DFT results

compound, symmetry, system, method, remark, result, measured
trigonal ordered Sn0.75Si0.25Se2, P-3m1, -, LAK, doubtful: it includes the strain energy of another functional's geometry, formation energy -0.24 eV/atom, -
trigonal ordered Hg0.25Zn0.75S0.5Te0.5, P3m1, (0001) plane strained biaxially by -1%, DFT (PBEsol), -, "energy relative to the unstrained cell 1.703 meV/atom; mean in-plane stress, positive in tension -1.007 GPa", -
rock-salt zirconium carbide, -, -, DFT (PBEsol), -, volume 12.7 Å³/atom, "volume = 12.98 Å³/atom (298 K, diffraction)"
monoclinic lithium niobate, C2/m, -, DFT (PBEsol), -, lattice constant a 5.022 Å; lattice constant b 9.616 Å; lattice constant c 5.037 Å; density 4.127 g/cm³; mean distance to the nearest neighbour 1.969 Å; β of the conventional cell 102.0 °, "LiNbO3 (R3c): density = 4.7 g/cm³ (single crystal, Li-deficient)"
orthorhombic Al2Ga2NP3, Fmm2, -, DFT (PBE), -, energy relative to the C2 order 0.130 meV/atom, -
TlKAs2F12, P-1, -, DFT (PBEsol), -, bulk modulus 13 GPa, -
tetragonal TaTiO4, P-4m2, -, DFT (PBE), -, density of states within about 0.2 eV of the Fermi level 0.714 states/eV per atom; spin polarisation near the Fermi level 82.82 %; largest spin moment on one atom 0.694 μB, -
tetragonal ordered Sn0.1Si0.4Ge0.5, I-4, +1% uniaxial strain parallel to [001], GW (G0W0@PBE), -, theoretical smallest direct gap 1.474 eV, -
cubic scandium antimonide, Fm-3m, under 16 GPa, DFT (PBEsol), -, lattice constant a 5.501 Å; density 6.654 g/cm³; mean distance to the nearest neighbour 2.750 Å; mean distance from the Sb site to its 6 nearest neighbours 2.750 Å, -
orthorhombic cobalt chromate, Pnma, -, DFT (PBE), -, magnetic moment 0.13 μB/atom, -
tetragonal ZrNbO4, P-4m2, (100) plane strained biaxially by +1%, DFT (PBE), -, lattice constant c 5.226 Å; density 6.087 g/cm³; mean distance to the nearest neighbour 2.054 Å; shortest distance from Nb to its first shell of neighbours 2.032 Å; longest distance from Nb to its first shell of neighbours 2.051 Å; strain normal to the (100) plane -0.718 %, -
Fe2O3, R-3c, "-4.5% biaxial strain in the (0001) plane, other dimensions held", DFT (PBEsol), -, "density of states within about 0.2 eV of the Fermi level 0.699 states/eV per atom; spin polarisation near the Fermi level -99.33 %; largest spin moment on one atom 0.919 μB; mean in-plane stress, positive in tension -34.93 GPa", "unstrained Fe2O3 (α, R-3c): ordered moment = 4.9 μB (for Fe)"
BiSb3S6, -, "two-dimensional crystal, εyy = +2%, other strain components zero, y in-plane and ⊥ shortest lattice vector", DFT (LDA), doubtful, ionization potential 5.33 eV, -
monoclinic NbW3O8, P2/m, using the Ti3NbO8 cell parameters, DFT (PBE), -, mean distance to the nearest neighbour 1.945 Å; mean distance from the W site to its 6 nearest neighbours 1.996 Å, -
HfSi4C3Ge2, I-4m2, -, MACE-MPA-0 (machine-learned potential), -, lowest optical phonon at the zone centre (negative if imaginary) 50.59 cm⁻¹, -
monoclinic ordered Si0.5Ge0.125Sn0.375, P2, (001) plane strained biaxially by -1%, DFT (r2SCAN), -, volume 25.2 Å³/atom, -